Computed values

Calculations on MgGeO3 (Pbca) (-1.5% biaxial strain in the (001) plane) with rigid-ion Morse (force field) yield a lowest zone-center optical phonon frequency (negative if imaginary) of 47.17 cm-1.

Calculations on As2TeSeBr2 (Pm) (Pm order with 62% unlike pairs) with HSE06+D3(BJ) yield a calculated bandgap energy of 1.33 eV.

Calculations on trigonal Mo2SSe3 (P3m1) (-1.5% isotropic strain within the (0001) plane) with HSE06@PBE yield a calculated lowest direct bandgap of 1.773 eV.

Calculations on triclinic GaBrF (P-1) with HSE06+D3(BJ) yield a calculated bandgap energy of 3.74 eV.

With HSE06+D3, we obtain for C4H10N4O2 (P21/c) an average volume per atom of 8.0 Å^3/atom. Experiment gives C4H10N4O2 (P21/c) a volume of 8.16 Å³/atom (173 K, diffraction).

Calculations on tetragonal yttrium tantalate (P-4m2) (external pressure of 7.5 GPa) with GGA-PBEsol (remark: doubtful) yield a conduction-band effective mass of 0.63 m_0.

With r2SCAN+rVV10, we obtain for trigonal AlBNSb (P3m1) (external pressure of 6 GPa) a lattice parameter a of 3.184 Å, a c lattice constant of 19.00 Å, a density ρ of 5.183 g/cm3, an average distance from each atom to its closest neighbor of 1.966 Å, a d_min(B–first shell) of 1.463 Å and a largest B–ligand distance in the first coordination shell of 2.152 Å.

With vdW-DF2, we obtain for hexagonal SrAgIn (P-62m) a DOS near E_F (about ±0.2 eV) of 0.648 states/eV per atom.

With r2SCAN+rVV10, we obtain for tetragonal Ti8Fe6IrPt (I4/mmm) a DOS near E_F (about ±0.4 eV) of 0.702 states/eV per atom.

With GGA-PBEsol, we obtain for BaBi2ZrO6 (R3) an average volume per atom of 16.1 Å^3/atom.

Calculations on cubic VSi (P213) with r²SCAN yield a lattice parameter a of 4.711 Å, a density ρ of 5.020 g/cm3 and an average distance from each atom to its closest neighbor of 2.376 Å.

Calculations on trigonal sodium hexafluoroiridate(IV) (P-31m) (+1% isotropic strain within the (0001) plane) with r²SCAN yield a maximum spin magnetic moment on a single atom of 0.605 μ_B.

With r²SCAN, we obtain for orthorhombic Mg3Pd2Zn (Cmmm) (keeping the Mg3Au2Zn lattice) a calculated bandgap energy of 0.00 eV.

With r2SCAN+rVV10, we obtain for C12H12N2Te2 (P-1) (at 4 GPa) a conduction-band effective mass of 0.75 m_0.

Calculations on orthorhombic barium metaniobate (Pmma) (-1.2% isotropic strain within the (001) plane) with r²SCAN yield a lattice parameter a of 10.38 Å, a unit-cell edge length b of 3.876 Å, a c lattice constant of 6.209 Å, a density ρ of 5.572 g/cm3, an average distance from each atom to its closest neighbor of 2.050 Å and a d_min(Ba–first shell) of 2.780 Å. As measured, unstrained BaNb2O6 (orthorhombic) has a density of 5.44 g/cm³ (298 K).

With DD-RSH-CAM, we obtain for monoclinic Ca2HgO2I2 (C2/m) (keeping the Ca2HgO2Br2 lattice) a calculated bandgap energy of 3.94 eV.

Calculations on orthorhombic Ca3SiO (Imma) (-1% [100] uniaxial strain) with HSE yield a calculated bandgap energy of 0.59 eV. In the lab, unstrained Ca3SiO (Imma) shows a band gap of 0.87 eV (powder, diffuse reflectance).

Calculations on TiRuAs (P-62m) (on the lattice of TiFeAs) with HSE yield a calculated bandgap energy of 0.00 eV.

Calculations on tetragonal CaRhCoP2 (I-4m2) (external pressure of 12 GPa) with PBEsol+DMFT yield a largest long-lived d-shell local moment in the paramagnetic state of 0.325 μ_B, a highest instantaneous on-site magnetic moment of the d electrons of 1.384 μ_B and a ratio of the quasiparticle effective mass to the band mass of 1.393.

With PET-OMat-S (machine-learned potential), we obtain for tetragonal Ba2CoOsO6 (P4/mmm) (33% unlike-species pairs, P4/mmm ordering) an energy per atom referenced to the Fm-3m atomic arrangement of 91.77 meV atom⁻¹.

Calculations on Pt3Mn4 (R3) (at 15 GPa) with HSE12s (remark: not the ground state) yield a total magnetic moment per atom of 2.60 Bohr magnetons per atom.

With WC, we obtain for hexagonal NbNi3 (P63/mmc) a DOS near E_F (about ±0.2 eV) of 0.577 states/eV per atom.

Calculations on Mo3Se3S2Te (Cm) with GFN1-xTB (tight binding) (remark: doubtful: it relaxed to a cell whose proportions differ from the given one's by over 8%) yield a conduction-band effective mass of 0.99 m_0.

Calculations on Bi2CF2 (P-3m1) with RPA@r2SCAN (remark: doubtful: it includes the strain energy of another functional's geometry) yield a heat of formation of -0.57 eV atom⁻¹.